When BaIrIn2 [Cmcm] is calculated with SevenNet-0 (machine-learned potential), the volume is 26.9 Å3/atom. Experimentally, it has a volume of 25.71 Å³/atom (diffraction). When scheelite SrWO4 [I41/a] (+3% uniaxial strain along [110]) is calculated with PET-OMat-S (machine-learned potential), the volume is 15.5 Å3/atom.